DFT (r2SCAN) predicts that ordered AcLuTe2.5S0.5 in Cm has an E_f of -1.83 eV atom⁻¹.

hybrid DFT (HSE06) predicts that hcp cobalt metal in P6_3/mmc ([1-100] axis strained by +2%, remaining dimensions unchanged) (remark: doubtful: it relaxed to a cell whose proportions differ from the given one's by over 8%; without LO-TO splitting) has an ω_max(Γ) of 271 1/cm.

DFT (PBEsol) gives Ge2Pt5RuSi in Amm2 (remark: without LO-TO splitting) an ω_max(Γ) of 346 1/cm.

DFT (PBEsol) gives CsNa2P in R3m a volume per atom of 34.0 Å³/atom.

DFT-LDA gives Al2B6Ga in R-3m a wavenumber of the lowest-lying optical phonon at the Brillouin zone centre (negative if imaginary) of 152.7 1/cm.

HISS predicts that CNbSiZr in P-6m2 (at the lattice parameters of ZrNbAlC) has a computed energy band gap of 0.00 eV.

DFT (r2SCAN) gives CaCo2O6 in P-31m (under uniaxial strain of +2.25% in the [11-20] direction) (remark: doubtful: the cells may differ in a second way, such as a distortion that only some of them made, so their differences needn't come from the stated change) an average DOS within approximately ±0.2 eV of the Fermi level of 0.471 states/eV per atom and an E_strain of 1.899 meV atom⁻¹.

AM05 gives RhSnSr in P4/nmm (under uniaxial strain of +3% in the [110] direction) a computed energy band gap of 0.00 eV.

r²SCAN+D3(BJ)-ATM predicts that Mg2O7Sb2 in C2/m has a volume per atom of 13.5 Å³/atom.

DFT (r2SCAN) gives CInPd3 in Pm-3m (remark: without LO-TO splitting) an ω_max(Γ) of 408 1/cm.

PET-OMat-S (machine-learned potential) gives InGa3PSb3 in Pmm2 (on the lattice of InAl3PSb3) a wavenumber of the lowest-lying optical phonon at the Brillouin zone centre (negative if imaginary) of 36.54 1/cm.

DFT-LDA gives AuLa2Si3 in P-6m2 (remark: doubtful: it includes the strain energy of another functional's geometry) an E_f of -0.80 eV atom⁻¹.

PET-OMAD-S+D3(BJ) (machine-learned potential) gives CaZnSi2N4 in I-4 a wavenumber of the lowest-lying optical phonon at the Brillouin zone centre (negative if imaginary) of 171.3 1/cm, an orientation-averaged phonon thermal conductivity at room temperature of 11.52 W/(m K), a lattice thermal conductivity perpendicular to the c axis at room temperature of 12.57 W/(m K), a lattice thermal conductivity κL along c at room temperature of 9.409 W/(m K) and a lattice thermal conductivity (κxx + κyy + κzz)/3 at room temperature with one isotope per element of 11.74 W/(m K).

DFT-LDA predicts that C2NbSiW2 in Cm has an average DOS within approximately ±0.2 eV of the Fermi level of 0.531 states/eV per atom.

MS1 gives lithium indium ditelluride in P-3m1 (under uniaxial strain of +0.75% in the [11-20] direction) a volume per atom of 27.1 Å³/atom.

optB88-vdW gives As2Bi6La3Sb in C2/m an average DOS within approximately ±0.4 eV of the Fermi level of 0.587 states/eV per atom.

DFT (r2SCAN) gives HgIn4SSb4 in R3m (under uniaxial strain of -1% in the [1-100] direction) a volume per atom of 33.5 Å³/atom.

WC predicts that Al5Ni in C2/m has an average DOS within approximately ±0.2 eV of the Fermi level of 0.391 states/eV per atom.

hybrid DFT (HSE06) gives CsCuF5 in Immm a computed energy band gap of 0.00 eV.

DFT (PBEsol) gives BiF2O6S2Sb in Pm (remark: doubtful) a hole conductivity effective mass (directional harmonic mean) of 2.069 m_e.

DFT (PBEsol) predicts that PtS in P42/m (+1.5% biaxial strain in the (001) plane, other dimensions held) has a computed energy band gap of 0.25 eV. In the lab, unstrained PtS (P42/mmc) shows an optical gap of 0.8 eV (298 K).

hybrid DFT (HSE06) gives scandium digermanide in Cmcm (biaxial ε∥ = +1%, (001) plane) a wavenumber of the lowest-lying optical phonon at the Brillouin zone centre (negative if imaginary) of 83.79 1/cm.

DFT (PBEsol) predicts that Cd2Ta2O7 in Fd-3m has a volume per atom of 12.7 Å³/atom. In experiments on it, the volume is 12.71 Å³/atom (diffraction).

WC predicts that wurtzite magnesium telluride in P6_3mc ([11-20], [0001] shear strain component = +3%) has a computed energy band gap of 2.17 eV. As measured, unstrained MgTe (β, wurtzite, P63mc) has a band gap of 3.49 eV (direct).